Crystal & Symmetry & Functional & Volume [Å³ per atom] & measured \\
\hline
tetragonal YB$_4$ & P4/mbm & SevenNet-l3i5 (machine-learned potential) & 10.2 & volume 10.16 Å³/atom (diffraction) \\
orthorhombic Rb$_2$PdN$_2$O$_4$Cl$_2$ & Cmce & PET-OMat-S (machine-learned potential) & 21.9 & volume 20.71 Å³/atom (diffraction) \\
tetragonal Cu$_4$MoWSe$_8$ & I-4m2 & rev-vdW-DF2 & 23.8 & - \\
tetragonal CoCu$_8$ & I4/mmm & MEAM (force field) & 11.8 & - \\
hexagonal Zr$_6$RuSe$_2$ & P-62m & rMS-RPBEl & 19.9 & - \\
orthorhombic MgTa$_2$S$_4$ & Pnnm & SOGGA & 17.3 & - \\
hexagonal K$_3$P & P6$_3$/mmc & DFT-PBEsol & 34.3 & - \\
Bi4Te3 & C2/m & PET-OMat-S+D3(BJ) (machine-learned potential) & 33.9 & Bi4Te3 (R-3m): volume 34.22 Å³/atom (diffraction) \\
monoclinic Ga$_2$Te$_5$ & C2/m & HSE06+D3 & 32.6 & - \\
L12 ZnPt$_3$ & - & DFT-r2SCAN & 14.8 & volume 14.75 Å³/atom (diffraction) \\
Sr4SnO6 & R-3c & optPBE-vdW & 16.0 & - \\
Sc3Zr & P63/mmc & r²SCAN+D3(BJ)-ATM & 23.9 & - \\
Hf4GeC2P & P-6m2 & DFT-PBEsol & 15.2 & - \\
monoclinic InGa$_4$BAs$_6$ & Pm & DFT (LDA) & 21.4 & - \\
Ba2SrGaO & P4/mmm & SevenNet-l3i5 (machine-learned potential) & 31.7 & - \\
orthorhombic RbLi2Br3 & Immm & DFT-PBEsol & 26.7 & - \\
tetragonal CdHg$_4$Se$_5$ & I-4 & DFT-r2SCAN & 29.5 & - \\
Ti2TaNbTe2 & P4mm & rev-vdW-DF2 & 21.0 & - \\
monoclinic Zr$_3$TiSe$_{12}$ & Cm & r²SCAN+D3(BJ) & 23.4 & - \\
Mg4Ag2InGaS8 & Amm2 & DFT-PBEsol & 22.4 & - \\
orthorhombic RhGe & - & MACE-MPA-0 (machine-learned potential) & 15.5 & volume 15.01 Å³/atom (diffraction) \\
tetragonal CoNi$_2$Cu & I4/mmm & DFT-r2SCAN & 10.9 & - \\
Cd4HgS3Se2 & Imm2 & DFT-HSE06 & 27.0 & - \\
rhombohedral Ga$_4$Bi$_3$SbS$_8$ & R-3m & PET-OMat-S (machine-learned potential) & 24.0 & - \\
orthorhombic Mg$_2$GaBiN$_4$ & Pmc2$_1$ & optPBE-vdW & 14.0 & - \\
tetragonal Sr$_2$PtPd$_3$Al$_4$ & P-4m2 & DFT-r2SCAN & 20.0 & - \\
Zn4Se3Te & I-42m & SevenNet-l3i5 (machine-learned potential) & 25.0 & - \\
tetragonal K$_2$CdCl$_2$Br$_2$ & I4/mmm & DFT-r2SCAN & 31.7 & - \\
monoclinic Al$_6$SbPAs$_4$ & Cm & DFT-PBEsol & 23.4 & - \\
rhombohedral ZnAlSbTe & R3m & PET-OMAD-S (machine-learned potential) & 28.6 & - \\
monoclinic Cs$_2$Tl$_3$Cl$_5$ & C2/m & DFT-PBEsol & 35.6 & - \\
TiNbMoCo & Imm2 & DFT-PBEsol & 14.7 & - \\